Calculated properties

GdAgOSe in P4/nmm by GGA-PBEsol -> V/N 17.9 Å³/atom
Zn₇S₅SeTe in R3m, +1% [0001] uniaxial strain by GGA-PBEsol -> V/N 21.0 Å³/atom
U₂Zr in P6/mmm by GGA-PBEsol -> V/N 19.7 Å³/atom
ordered Hf₃Al₀.₅Ga₀.₅N in Amm2 by r²SCAN -> V/N 16.4 Å³/atom
C14H12Cl6Si2 in P-1, at 1.5 GPa by r2SCAN+D3(BJ) -> V/N 11.9 Å³/atom [observed: C14H12Cl6Si2 (P-1) at ambient pressure: volume = 13.78 Å³/atom (293 K, diffraction)]
TiO in F4̄3m by r²SCAN -> V/N 12.3 Å³/atom [observed: TiO (Fm-3m): volume = 9.89 Å³/atom (diffraction)]
Ni₂CuAl₆ in Immm by MACE-MPA-0 (machine-learned potential) -> V/N 15.5 Å³/atom
MgBe₂S₃ in Cc by PET-MAD-S 1.6 (machine-learned potential) -> V/N 16.9 Å³/atom
SnBiSe3 in R-3, -0.8% biaxial strain in the (0001) plane by r2SCAN+D3(BJ) -> V/N 29.1 Å³/atom
TaCo in P4/nmm by PET-OMat-S (machine-learned potential) -> V/N 14.4 Å³/atom
Ba2MnO3 in P-3m1, at 4 GPa by r²SCAN -> V/N 16.5 Å³/atom [observed: Ba2MnO3 (Cc) at ambient pressure: volume = 17.88 Å³/atom (diffraction)]
Ag₂ZnSiSe₂Te₂ in C2, -2% [100] uniaxial strain by PET-MAD-S 1.6 (machine-learned potential) -> V/N 26.7 Å³/atom
Au₃Ni₄Si in P4/mmm, at 9 gigapascals by r²SCAN -> V/N 12.6 Å³/atom
TiNi2Si6 in P-3m1, -3% biaxial strain in the (0001) plane by MACE-MPA-0 (machine-learned potential) -> V/N 13.9 Å³/atom
CuMnO₂ in P1̄, (001) in-plane biaxial strain of -1% by r²SCAN -> V/N 11.3 Å³/atom [observed: unstrained CuMnO2 (C2/m): volume = 11.38 Å³/atom (diffraction)]
LiNbO3-type ZnSnO3 in R3c by r²SCAN -> V/N 11.3 Å³/atom
K₄WO₅ in I4, (110) in-plane biaxial strain of +2% by HSE06 -> V/N 18.5 Å³/atom
Nb₂Co in P3̄m1, (0001) in-plane biaxial strain of -2% by GGA-PBEsol -> V/N 14.8 Å³/atom
CsGdCdSe3 in Cmcm by PET-OMat-S (machine-learned potential) -> V/N 33.4 Å³/atom [observed: volume = 31.48 Å³/atom (153 K, diffraction)]
Pb₅MgSe₃Te₃ in P3m1 by r²SCAN -> V/N 30.5 Å³/atom
Fe2Co5Ni2Si in P4/mmm by OFR2 -> V/N 10.0 Å³/atom
Rh₂Pd₃ in R3̄m, at 4 gigapascals by PET-MAD-S 1.6 (machine-learned potential) -> V/N 14.2 Å³/atom
Hf₂Zr₂C₃O in R3̄m, at 10 gigapascals by MACE-MPA-0 (machine-learned potential) -> V/N 12.2 Å³/atom
y-Y₂Si₂O₇ by SevenNet-0 (machine-learned potential) -> V/N 13.3 Å³/atom [observed: volume = 12.79 Å³/atom (diffraction)]